Q: What does AM05 give for PtMnTaTi (F-43m)?
A: The energy of formation is -0.37 eV per atom.

Q: What does r2SCAN meta-GGA give for Mg6GeO8 (Fm-3m)?
A: The energy of formation is -2.83 eV per atom.

Task: estimate the HSE06 hybrid DFT result for Mg3NSb (Pm-3m).
Answer: theoretical smallest direct gap 1.540 eV
When Mg3NSb (Pm-3m) is measured, the smallest direct gap is 1.3 eV (film, 295 K, optical absorption onset).

Q: What does QSGW give for hexagonal diamond Si (P63/mmc) (+1% biaxial strain in the (11-20) plane)?
A: The theoretical smallest direct gap is 1.790 eV.
In experiments on unstrained Si (Fd-3m), the smallest direct gap is 3.4 eV (298 K, at Γ).

Task: estimate the r²SCAN+D4 result for In2CaO4 (Cmcm) (+0.5% (100) biaxial strain).
Answer: volume 12.6 Å³ per atom

Task: estimate the GW (G0W0@r²SCAN) result for Mg2SeTe (I-42d) (+1.5% biaxial strain in the (100) plane, other dimensions held).
Answer: theoretical smallest direct gap 3.832 eV

Q: What does HSEsol give for Be5CdS5Se (P3m1)?
A: The theoretical band gap is 2.72 eV.

Task: estimate the HSE06+D3(BJ) result for TeSeO4 (Pmc21).
Answer: volume 14.5 Å³ per atom
In the lab, TeSeO4 (P1) shows a volume of 15.14 Å³/atom (diffraction).

Q: What does HISS give for Al2AgZr2 (P4/mbm)?
A: The theoretical band gap is 0.00 eV.

Q: What does CAM-B3LYP give for wurtsalt ZrZnN2 (under an applied pressure of 2.5 GPa)?
A: The theoretical smallest direct gap is 6.991 eV.

Q: What does r2SCAN meta-GGA give for InAuBa (P-6m2) (same cell size and shape as BaPdIn)?
A: The resistivity times mean free path, ρλ (in the basal plane) is 17.27 10⁻¹⁶ Ω m² and the resistivity times mean free path, ρλ (along c) is 13.00 10⁻¹⁶ Ω m².

Q: What does DFT (PBEsol) give for monoclinic Ga2O3 (-1.6% uniaxial deformation along [100])?
A: The volume is 10.5 Å³ per atom.
When unstrained Ga2O3 (C2/m) is measured, the volume is 10.44 Å³/atom (273 K, diffraction).

Q: What does r2SCAN meta-GGA give for MgZn5S6 (C2/m) (remark: doubtful)?
A: The hole mass (harmonic mean over directions) is 0.538 m_e.

Task: estimate the HSE06 hybrid DFT result for Ni2Y2Te (P-6m2) (+1% (0001) biaxial strain).
Answer: density of states within about 0.2 eV of the Fermi level 0.651 states/eV per atom, energy relative to the unstrained cell 1.233 meV/atom and mean in-plane stress, positive in tension 1.352 GPa

Task: estimate the PET-MAD-S 1.6 (machine-learned potential) result for ordered Si0.5Ge0.125Sn0.375 (Cmm2) (+1.5% (001) biaxial strain) (remark: without LO-TO splitting).
Answer: top optical phonon 422 cm⁻¹

Q: What does rVV10 give for SnAg2MgS4 (P-42m)?
A: The lowest optical phonon at the zone centre (negative if imaginary) is 21.03 cm⁻¹.

Task: estimate the PET-OMat-S (machine-learned potential) result for HfCu2STe2 (C2/m).
Answer: lowest optical phonon at the zone centre (negative if imaginary) 40.82 cm⁻¹, mean lattice thermal conductivity at 300 K 2.378 W/(m K) and mean lattice thermal conductivity at 300 K with a single isotope of each element 2.396 W/(m K)

Q: What does PET-MAD-S 1.6+D3(BJ) (machine-learned potential) give for Zn3Be2Se4Te (Imm2)?
A: The bulk modulus is 65 GPa.

Task: estimate the rVV10 result for TaRbOI4 (C2).
Answer: energy of formation -1.56 eV per atom

Q: What does DFT (PBEsol) give for CdScAlSe3Te (P1)?
A: The hole mass (harmonic mean over directions) is 1.381 m_e.

Task: estimate the DFT (PBEsol) result for YAP (AlYO3) (-1.6% (001) biaxial strain) (remark: without LO-TO splitting).
Answer: top optical phonon 744 cm⁻¹

Q: What does DFT (PBEsol) give for SrRuNiSi2 (I-4m2)?
A: The volume is 16.8 Å³ per atom.

Q: What does TM give for Co2WVSb2 (P-4m2)?
A: The density of states within about 0.2 eV of the Fermi level is 0.888 states/eV per atom, the spin polarisation near the Fermi level is 84.08 % and the largest spin moment on one atom is 1.939 μB.

Q: What does r2SCAN meta-GGA give for Ni2TiZrGe4 (P4mm) (under an applied pressure of 10 GPa)?
A: The change in volume is -6.430 %.